Computed values

[PET-OMAD-S (machine-learned potential)] monoclinic scandium niobate (ScNbO4) [C2/m, #12]: shear modulus (Hill average) = 49.72 GPa, Young's modulus (Hill average) = 134.9 GPa, energy relative to the P2/c structure = 13.63 meV/atom, Poisson's ratio (Hill average) = 0.356, longitudinal speed of sound in a polycrystal = 7.361 km/s, transverse speed of sound in a polycrystal = 3.479 km/s
[PBEsol] Ag4CuAu3Sb4 [I-42m]: lowest optical phonon at the zone centre (negative if imaginary) = 24.50 cm⁻¹
[PBEsol] hexagonal lanthanum disilicide (LaSi2) [P6/mmm, #191]: density of states within about 0.4 eV of the Fermi level = 0.630 states/eV per atom, Drude plasma energy (mean over directions) = 6.098 eV, Drude plasma energy (in the basal plane) = 6.676 eV, Drude plasma energy (along c) = 4.737 eV, resistivity times mean free path, ρλ (mean over directions) = 8.571 10⁻¹⁶ Ω m², resistivity times mean free path, ρλ (in the basal plane) = 7.369 10⁻¹⁶ Ω m²
[PET-OMat-S (machine-learned potential)] cubic GaFe [Pm-3m, #221]: volume = 12.1 Å³ per atom; vs measured: GaFe (R-3m): volume 13.33 Å³/atom (diffraction)
[PBEsol+SOC] hexagonal ordered Zr2Se0.5S0.5 [P-6m2, #187]: computed band gap = 0.00 eV
[HSE06] Fe8Co2AlSn [I4/mmm]: magnetic moment = 2.23 μB per atom
[PET-OMAD-S (machine-learned potential)] HfTi2O [Cmmm]: bulk modulus = 137 GPa
[HSE06] tetragonal Cd2GaZr [I4/mmm, #139], at the lattice parameters of ZrGaTl2: computed band gap = 0.00 eV
[HLE17] monoclinic Sn2Be2P3As [C2, #5], (001) in-plane biaxial strain of +2.4%, no out-of-plane cell relaxation: computed smallest direct gap = 1.429 eV
[PET-OMat-S (machine-learned potential)] cubic RhCuMnHf [F-43m, #216]: volume = 15.6 Å³ per atom
[HISS] Zn3GaAlSe6 [R3m]: volume = 22.5 Å³ per atom
[r2SCAN] rhombohedral Zn3RuCdCa [R3m, #160] (remark: doubtful: the cell and its end members may not have kept one structure): energy of mixing from Ca2RuZn3 and Cd2RuZn3 in the R-3m structure = -75.19 meV/atom